Simulation summary

r2SCAN predicts that BeZnSi2Sb3P in P1 has a theoretical direct band gap of 0.999 eV. HSE06 gives YCd2SbO6 in #146 (constrained to the YCd2BiO6 lattice) a theoretical direct band gap of 3.225 eV. HSEsol gives HfZrO4 (hafnium zirconate) in #59 (applied [010]–[100] shear of +0.75%) a theoretical direct band gap of 5.808 eV. vdW-DF3-opt1 gives PbSiO4 in P2221 (remark: doubtful: it relaxed to a cell whose proportions differ from the given one's by over 8%) a theoretical direct band gap of 1.408 eV. DSH+SOC gives HfTiRuPtSb2 in #9 a theoretical direct band gap of 1.477 eV. r2SCAN+rVV10 predicts that SnO2 in Pbca (+1% biaxial strain in the (001) plane) has a theoretical direct band gap of 1.487 eV. In experiments on unstrained SnO2 (P42/mnm), the band gap is 3.6 eV (300 K, optical). TPSSh gives gamma-gallium monoselenide a theoretical direct band gap of 1.710 eV. Experimentally, it has a band gap of 2.0 eV. evGW0@r2SCAN gives SnPtSe4 in #74 a theoretical direct band gap of 1.095 eV. TPSS predicts that Ge2BO3Br in #150 has a theoretical direct band gap of 3.395 eV. PBEsol predicts that rock-salt burnt lime ((111) in-plane biaxial strain of -2%) has a theoretical direct band gap of 3.817 eV. Measurements on unstrained CaO (Fm-3m) find a smallest direct gap of 7.08 eV (assigned to Γ though others put the least direct gap at X, at an unstated temperature). DD-r2SCANH predicts that InWN3 in #161 (constrained to the YWN3 lattice) has a theoretical direct band gap of 2.659 eV. DSH predicts that La3YB4S12 in Pm has a theoretical direct band gap of 3.324 eV. TASK predicts that In3Ga2Al2P7 in #160 has a theoretical direct band gap of 1.937 eV. r2SCAN+D3(BJ) gives cubic strontium dichloride (-2.4% axial strain in the [110] direction) a theoretical direct band gap of 5.970 eV. Experimentally, unstrained SrCl2 (Fm-3m) has a band gap of 7.5 eV. DD-RSH-CAM predicts that Sr2CaSe3 in P-3m1 (on the lattice of Sr2CaS3) has a theoretical direct band gap of 3.991 eV. HSE06 predicts that In2Al4P3As3 in #156 has a theoretical direct band gap of 1.700 eV and a mh* (harmonic average over directions) of 0.269 mₑ. HSE06 gives Al3B2NP4 in #160 a theoretical direct band gap of 0.759 eV. LDA predicts that ScAl3N4 in #38 has a theoretical direct band gap of 3.095 eV. PBEsol gives Zr3GeO8 in #121 ((110) in-plane biaxial strain of +1%) a theoretical direct band gap of 4.194 eV. HSE03 predicts that InAl4Sb5 in I-4m2 (-2.4% biaxial strain in the (001) plane, other dimensions held) has a theoretical direct band gap of 1.494 eV. r2SCAN+SOC gives K3Sc3Se2STe3 in #8 (+0.8% axial strain in the [100] direction) a theoretical direct band gap of 1.465 eV. HSE06 gives CaBiO2Cl in #63 (constrained to the PbBiO2Cl lattice) a theoretical direct band gap of 4.713 eV. HSE06 gives MgGeSe2 in #164 a theoretical direct band gap of 1.373 eV. MS-B86bl predicts that In2GaAlAs4 in I-4 has a theoretical direct band gap of 0.551 eV.